Simulation summary

ZrSnO4 (space group Cmmm), biaxially strained by -2% in the (010) plane | MACE-MPA-0 (machine-learned potential) (remark: without LO-TO splitting) | highest zone-center phonon frequency: 750 cm-1
Cd3STe2 (space group Cm), +2.4% (001) biaxial strain, out-of-plane dimension fixed | HSE06@PBE | calculated band gap: 0.82 eV
Cs2TlBiCl6 (space group Fm-3m) | PW91 | calculated band gap: 2.19 eV
LiCuCoF6 (space group Cmm2) | r²SCAN | net magnetic moment: 0.00 μB/atom
NaCl-type lithium hydride, under uniaxial strain of +2% in the [111] direction, other dimensions fixed | PBE | static dielectric constant: 15.4; vs experiment: unstrained LiH (Fm-3m): static permittivity 12.9 (table mostly at 300 K)
H2CdO2, sheet, under an in-plane biaxial strain of +2% | r²SCAN | energy relative to the unstrained cell: 3.043 meV/atom | mean in-plane stress, positive in tension: 1.341 N/m
rhombohedral lanthanum ferrite (space group R-3c), -4.5% (0001) biaxial strain, out-of-plane dimension fixed | PBE (remark: doubtful) | calculated band gap: 0.00 eV
ordered In0.5Ga0.5P0.25Sb0.75 (space group P3m1) | PET-OMAD-S (machine-learned potential) (remark: without LO-TO splitting) | highest zone-center phonon frequency: 323 cm-1
Sc5AlN6 (space group C2/m), +2% biaxial strain in the (001) plane, other dimensions held | SevenNet-l3i5 (machine-learned potential) | energy relative to the unstrained cell: 13.46 meV/atom | mean in-plane stress, positive in tension: 9.325 GPa
CsLaZr2O6 (space group Amm2), -2% uniaxial strain along [010] | SevenNet-l3i5 (machine-learned potential) | energy relative to the unstrained cell: 3.756 meV/atom | uniaxial stress, positive in tension: -3.949 GPa
Ti2W5 (space group Fmmm) | PET-MAD-S 1.6 (machine-learned potential) | volume: 16.0 Å³/atom
BaNCSCl (space group P2_1/m), +1.5% uniaxial deformation along [010] | HSE06@PBE | calculated band gap: 5.31 eV
RuCoSnAl (space group P4mm), +2% (001) biaxial strain, out-of-plane dimension fixed | PBE | density of states within about 0.2 eV of the Fermi level: 0.366 states/eV per atom | spin polarisation near the Fermi level: 7.23 % | largest spin moment on one atom: 0.560 μB | energy relative to the unstrained cell: 12.95 meV/atom | mean in-plane stress, positive in tension: 6.928 GPa
ordered Hf0.5Zr0.5Se2, sheet, uniaxial strain εxx = +2%, x ∥ shortest lattice vector | LDA | electron affinity: 5.35 eV
Ca2SiO4 (space group P21/c), -4.5% uniaxial strain along [100], other dimensions held | PBEsol | mean distance to the nearest neighbour: 1.808 Å | shortest distance from Ca to its first shell of neighbours: 2.243 Å | longest distance from Ca to its first shell of neighbours: 2.563 Å
TiSnS4 (space group P3m1), P = 1.5 GPa | PBE0 | calculated band gap: 1.60 eV
In2GaYN4 (space group Pm), +1% uniaxial deformation along [001] | r²SCAN | energy relative to the unstrained cell: 0.658 meV/atom | uniaxial stress, positive in tension: 1.485 GPa
BYNO (Ba2YNbO6) (space group Fm-3m), -1.5% uniaxial deformation along [111] | PBEsol (remark: without LO-TO splitting) | highest zone-center phonon frequency: 811 cm-1; vs experiment: unstrained Ba2YNbO6 (Fm-3m): highest zone-centre phonon 806 cm⁻¹ (powder, Raman)
FePt2Ni (space group Pmmm), +1.2% uniaxial deformation along [001] | EAM (force field) | volume: 12.7 Å³/atom
Ta5NbN6 (space group P-6), +2.4% uniaxial deformation along [11-20] | PBEsol | density of states within about 0.4 eV of the Fermi level: 0.113 states/eV per atom | energy relative to the unstrained cell: 8.421 meV/atom | uniaxial stress, positive in tension: 10.25 GPa
In2AlPSb2 (space group C2/m) | SCAN | calculated band gap: 0.00 eV
HfSn2GeO8 (space group P2/m) | PBE | volume: 11.9 Å³/atom
NbW3S4Se4 (space group Pm), +0.75% uniaxial deformation along [010] | r²SCAN+D3(BJ) | volume: 19.7 Å³/atom
HfWO5 (space group I4mm) | PET-OMAD-S (machine-learned potential) | volume: 19.2 Å³/atom